Compound & Symmetry & Theory & Shear modulus [GPa] & Young's modulus [GPa] & observed \\
\hline
CaNb2O4 & Pbcm & r2SCAN+rVV10 & 79 & 204 & - \\
ordered Ga$_{0.25}$Al$_{0.75}$As & I$\bar{4}$2m, #121 & r²SCAN & 45 & 114 & - \\
PtOs$_2$Re$_7$ & Amm2, #38 & r²SCAN & 216 & 548 & - \\
K6MgAu8 & Immm & r2SCAN+rVV10 & 17 & 46 & - \\
NiMnCr2O6 & R3 & r2SCAN+U & 120 & 306 & - \\
Zr2VCo & Pnma & r²SCAN & 27 & 74 & - \\
VCoCa$_2$O$_6$ & P2$_1$/c, #14 & r2SCAN+U & 108 & 275 & - \\
HfTiTaMo & F-43m & r²SCAN & 23 & 66 & - \\
Bi$_3$SrBa$_6$F$_8$ & P4mm, #99 & r2SCAN+rVV10 & 20 & 52 & - \\
Pd$_6$Ca$_2$Li & Fm$\bar{3}$m, #225 & r²SCAN & 13 & 36 & - \\
TaWN2 & P-6m2 & GGA-PBEsol & 211 & 536 & - \\
molybdenum mononitride & P$\bar{6}$m2, #187 & r²SCAN & 218 & 547 & MoN (P63mc): shear modulus = 190 GPa (ultrasonic sound velocities) \\
BaPbHf$_2$B$_4$O$_{12}$ & R$\bar{3}$c, #167 & r²SCAN & 45 & 117 & - \\
Fe$_3$Se & Pmmn, #59 & r²SCAN & 27 & 68 & - \\
V8C7 & Fm-3m & r²SCAN & 195 & 475 & - \\
Li2BaNd2Sc2Te6 & R-3m & r²SCAN & 22 & 57 & - \\